Simulation summary

crystal & space group & case & experimental value & functional & remark & result \\
\hline
CdCuAsSe$_4$ & I-4, No. 82 & - & - & r2SCAN with spin-orbit coupling & - & energy separation between the valence-band maximum and the split-off band in r2SCAN 0.233 eV; r²SCAN spin-splitting energy ΔE at the VBM 23 meV; r2SCAN spin splitting at the conduction band minimum 1 meV; Rashba coupling strength α$_R$ at the bottom of the conduction band in r2SCAN 0.18 eV Å; single-axis share of the spin texture at the conduction band minimum in r²SCAN 50 % \\
YMgPt2 & Fm-3m & - & - & r2SCAN meta-GGA & - & hyperbolic bandwidth 0.00 eV; chroma 28; color coordinate L* 88; a* value -2; CIELAB yellow-blue coordinate b* 28; minimum plasma energy over polarizations 6.94 eV \\
Ni$_2$SrGe & R-3m, No. 166 & - & - & DFT (PBEsol) & - & electron-phonon resistivity at 300 K along the direction of highest conductivity 7.66 μΩ cm; resistivity anisotropy ρ$_{max}$/ρ$_{min}$ 12.43; Ziman resistivity ρ$_e$-ph at T = 77 K 1.92 μΩ cm; phonon-limited TCR at 300 K 0.36 % per K; electron mean free time in the Drude model at 300 K 15.0 fs; unscreened plasma energy ħω_p calculated with the PBEsol functional 5.43 eV \\
orthorhombic Cd(NO$_3$)Cl & Pna2$_1$, orthorhombic & - & - & at 0 K, r2SCAN+rVV10 & - & largest clamped electro-optic coefficient 4.09 pm/V; largest product of refractive index cubed and clamped Pockels coefficient 18.9 pm/V; best-direction ratio of clamped n³r to the dielectric constant along the field 2.67 pm/V \\
Ti$_4$Mg$_2$C$_3$O$_3$ & C2/m, No. 12 & - & - & r2SCAN meta-GGA & - & mean atomic volume 9.8 A^3/atom \\
CoLi$_2$As & P4/nmm, No. 129 & - & - & r2SCAN meta-GGA & - & mass density 4.92 g/cm^3; cohesive energy per atom 3.06 eV per atom; DOS(E$_F$) 0.425 per eV per atom \\
ZnGeAsP & I2$_1$2$_1$2$_1$, No. 24 & - & - & a calculation of effective masses (r2SCAN on HSE06's structure, without spin-orbit coupling) & - & lowest hole effective mass in any crystal direction 0.34 m_0; effective hole mass m$_h$* along the direction of largest mass 0.40 m_0; VB1–VB2 splitting at the VBM 0.05 eV; minimum CB to CB+1 separation ΔE$_{min}$ around the CBM 0.05 eV; smallest energy separation to the next band among states near the valence band maximum 0.01 eV; r2SCAN mean effective mass m* of the heavier carrier type 0.36 m_0 \\
Sr2HgWO6 & Fm-3m & - & - & HSE06 hybrid DFT & - & magnetic moment 0.00 Bohr magnetons per atom \\
ilmenite-type TlSbO$_3$ & R-3, No. 148 & - & - & r2SCAN with spin-orbit coupling & - & r2SCAN spin splitting at the conduction band minimum 0.000 meV; r²SCAN spin-splitting energy ΔE at the VBM 0.000 meV; linear spin-splitting coefficient at the conduction band minimum (r2SCAN) 0.00 eV Å; coefficient of the k-linear term in the valence-band-edge spin splitting calculated with r2SCAN 0.00 eV Å; valence-band-edge valley splitting calculated with r²SCAN 0.000 meV \\
PdRhLu$_2$ & Fm-3m, No. 225 & - & - & r2SCAN meta-GGA & - & ρ(300 K) for 8 nm × 8 nm wire from r2SCAN 14.1 μΩ cm \\
V$_3$LiN$_4$ & Cmmm, No. 65 & spin-restricted & - & r2SCAN meta-GGA & - & mass density 5.36 g/cm^3; cohesive energy per atom 5.51 eV per atom; DOS(E$_F$) 0.483 per eV per atom \\
V$_2$ScYO$_8$ & I-4m2, No. 119 & - & - & r2SCAN meta-GGA & - & ε$_s$ 16.1 \\
chalcopyrite GaLiTe$_2$ & - & - & band gap = 2.31 eV (chalcopyrite) & PBE0 & - & calculated band gap 3.18 eV \\
RhSrGe$_3$ & I4mm, No. 107 & - & - & r2SCAN, for the best-conducting or the mean polarisation & - & lowest plasmon energy for the most conductive or the average polarisation 15.35 eV \\
Ca$_3$SbN & P6$_3$/mmc, No. 194 & - & - & r2SCAN meta-GGA & - & effective hole mass m$_h$* along the direction of largest mass 0.43 m_0; VB1–VB2 splitting at the VBM 0.10 eV; minimum CB to CB+1 separation ΔE$_{min}$ around the CBM 0.00 eV; smallest energy separation to the next band among states near the valence band maximum 0.05 eV; splitting between the spin-up and spin-down conduction band minima 0.00 eV; splitting between the spin-up and spin-down valence band maxima 0.00 eV \\
Mg$_{17}$Ba$_2$ & R-3m, No. 166 & - & - & r2SCAN meta-GGA & - & heat of formation -0.07 eV per atom \\
Pt$_3$Th & Pm-3m, No. 221 & - & - & r2SCAN meta-GGA & - & mean atomic volume 18.8 A^3/atom \\
HgCdSiTe4 & P-421m & start: r²SCAN & - & G0W0 from r2SCAN & - & lowest direct E$_g$^QP (G0W0 from r2SCAN) 2.04 eV; difference between the direct and fundamental band gaps (G0W0 from r2SCAN) 0.00 eV \\
Sb$_2$AsF$_9$ & Ama2, No. 40 & - & - & r2SCAN meta-GGA & - & heat of formation -2.40 eV per atom \\
Sc$_2$NH & R-3m, No. 166 & - & - & r2SCAN meta-GGA & the magnetic order is undecided & max. atomic moment 0.08 Bohr magnetons; net magnetization 0.12 T; magnitude of the spin polarisation P at the Fermi energy 37 %; energy change from FM to the most stable non-FM ordering 3 meV per magnetic atom \\
BiPd2I2 & R3m & - & - & DFT (PBE) & - & heat of formation -0.31 eV per atom \\
Mg2Zn3Si4P9 & C2 & - & - & r2SCAN meta-GGA & - & heat of formation -0.40 eV per atom \\
InPb$_3$Te$_4$ & Pm-3m, No. 221 & - & - & PBEsol with the coupling to phonons & - & Sommerfeld constant γ 13.72 mJ/(mol K²) \\
Lu3ScS2Cl4 & P3m1 & - & - & r2SCAN+rVV10 & - & width of the transparency window above the lowest plasmon 0.00 eV; hyperbolic bandwidth 1.58 eV; chroma 11; color coordinate L* 67; a* value 10; CIELAB yellow-blue coordinate b* 4 \\
SnMg$_2$O$_4$ & Pbam, No. 55 & - & - & r2SCAN meta-GGA & - & heat of formation -2.47 eV per atom \\
LaTe$_2$O$_5$Cl & Amm2, No. 38 & - & - & r2SCAN+rVV10 & - & magnetic moment 0.00 Bohr magnetons per atom \\
Al$_2$MgS$_4$ & Pnma, No. 62 & - & optical gap = 4.33 eV (at 13 K, by optical absorption, on a single crystal) & HSE06 hybrid DFT & - & calculated min. direct gap 4.06 eV \\
ZrSeS & P3m1, No. 156 & - & - & DD-RSH-CAM with spin-orbit coupling & - & calculated DD-RSH-CAM minimum direct gap minus fundamental gap 0.88 eV \\
UNa$_2$O$_4$ & Cmmm, No. 65 & - & UNa2O4 (Pccn): volume = 14.49 Å³/atom (diffraction) & r2SCAN+rVV10 & - & mean atomic volume 15.8 A^3/atom \\
Ga$_3$AsS$_2$ & P3m1, No. 156 & - & - & r2SCAN meta-GGA & - & heat of formation -0.60 eV per atom \\
Ti$_2$SrBaO$_6$ & Cm, No. 8 & - & - & r2SCAN+rVV10 & - & mean atomic volume 12.3 A^3/atom \\
Ca$_4$Sr$_5$C$_9$S$_3$ & P2$_1$, No. 4 & - & - & r2SCAN meta-GGA & - & heat of formation -0.81 eV per atom \\